DFT-LDA gives VTi2WS8 [Cmm2] (+3.6% biaxial strain in the (001) plane) a volume of 18.7 Å³ per atom.
GGA-PBEsol gives CuBaF4 [Cmc21] (-2% uniaxial strain along [001]) a volume of 13.9 Å³ per atom. As measured, unstrained CuBaF4 (Cmc21) has a volume of 14.46 Å³/atom (diffraction).